- InSb [Pmmn, orthorhombic], -2.25% uniaxial strain along [100]: DFT-PBE lattice constant a 5.498 Å, lattice constant b 6.142 Å, lattice constant c 3.331 Å, density 6.985 g/cm³, mean distance to the nearest neighbour 3.071 Å, shortest distance from Sb to its first shell of neighbours 3.071 Å; vs measured: unstrained InSb (F-43m): density = 5.775 g/cm³ (298 K)
- AlNbO6Ti [P42nm, tetragonal]: DFT-PBEsol electron effective mass 1.24 electron masses
- PtNi2 [I4/mmm], +1.6% uniaxial strain along [110], other dimensions held: MEAM (force field) (remark: doubtful: it relaxed to a cell whose proportions differ from the given one's by over 8%) energy relative to the unstrained cell 2.674 meV/atom, uniaxial stress, positive in tension 4.210 GPa
- MoTa2W2 [Fmm2, orthorhombic], -1.6% uniaxial strain along [001]: EAM (force field) energy relative to the unstrained cell 3.857 meV/atom, uniaxial stress, positive in tension -4.619 GPa
- BiMn2O6Sc [R3, rhombohedral], +3.6% uniaxial strain along [0001], other dimensions held: DFT-PBEsol mean distance to the nearest neighbour 2.030 Å, shortest distance from Sc to its first shell of neighbours 2.126 Å, longest distance from Sc to its first shell of neighbours 2.167 Å
- ReSe4W [P-6m2, hexagonal], at 1 GPa: DFT-PBEsol density of states within about 0.2 eV of the Fermi level 0.540 states/eV per atom
- InAlP2 [P-4m2], -3% uniaxial strain along [001]: GLLB-SC hole mass (harmonic mean over directions) 0.306 m_e
- Pb2SSe [P21/m, monoclinic], -2.4% uniaxial strain along [001]: DFT-PBE (remark: doubtful: the gap is so narrow that the bands may be inverted) hole mass (harmonic mean over directions) 0.137 m_e
- Al2SeTe [R3m, rhombohedral]: PBE+D3(BJ) elastic constant C13 9.89 GPa, elastic constant C33 34.04 GPa, elastic constant C44 9.94 GPa
- O4SiZr [Cmmm, orthorhombic]: DFT-PBE theoretical smallest direct gap 1.466 eV
- HfPtS4 [P2/m, monoclinic], -1.2% biaxial strain in the (100) plane: DFT-PBE hole mass (harmonic mean over directions) 0.605 m_e
- BInP2 [R3m, rhombohedral], +1.5% biaxial strain in the (10-10) plane: DFT-PBE lattice constant a 3.671 Å, lattice constant c 38.30 Å, density 4.129 g/cm³, mean distance to the nearest neighbour 2.180 Å, shortest distance from In to its first shell of neighbours 2.461 Å, longest distance from In to its first shell of neighbours 2.593 Å
- CuPtW2 [Pmm2, orthorhombic]: DFT-r2SCAN density of states within about 0.2 eV of the Fermi level 0.483 states/eV per atom, mean Fermi velocity 4.405 10⁵ m/s
- Ga4NP3 [R3m, rhombohedral]: DFT-PBE lattice constant a 3.746 Å, lattice constant c 36.65 Å, density 4.314 g/cm³, mean distance to the nearest neighbour 2.228 Å
- O6SiSnZn2 [R3, rhombohedral]: HSE06@PBE theoretical band gap 4.20 eV
- CrO2Pt [C2/m, monoclinic]: DFT-PBEsol density 10.80 g/cm³, mean distance to the nearest neighbour 1.968 Å, lattice constant a 4.804 Å, lattice constant b 2.915 Å, lattice constant c 6.309 Å, β of the conventional cell 103.8 °
- EuSeSrTe [R3m, rhombohedral]: DFT-PBE formation energy -1.86 eV per atom
- HfSSe [P3m1], +2% uniaxial strain along [11-20]: rVV10 lowest optical phonon at the zone centre (negative if imaginary) 93.62 cm⁻¹
- Co3FeNi3Ru [P-4m2, tetragonal], -1% uniaxial strain along [100]: MACE-MPA-0 (machine-learned potential) volume 11.5 Å³ per atom
- AsAl2BN4 [Cm]: PET-MAD-S 1.6+D3(BJ) (machine-learned potential) lowest optical phonon at the zone centre (negative if imaginary) 55.99 cm⁻¹
- YTaO4 [P-4m2]: optB88-vdW volume 11.5 Å³ per atom; vs measured: YTaO4 (P2/c): volume = 12.22 Å³/atom (diffraction)
- LaYAl2O6 [P4/mmm]: DFT-PBEsol volume 10.4 Å³ per atom
- Co3Pd [Imm2, orthorhombic], spins ferromagnetic: LDA (VWN) magnetic moment 1.35 μB per atom
- InGaAl2N4 [P-42m], +1.6% uniaxial strain along [001]: DFT-PBEsol (remark: doubtful) hole mass (harmonic mean over directions) 0.470 m_e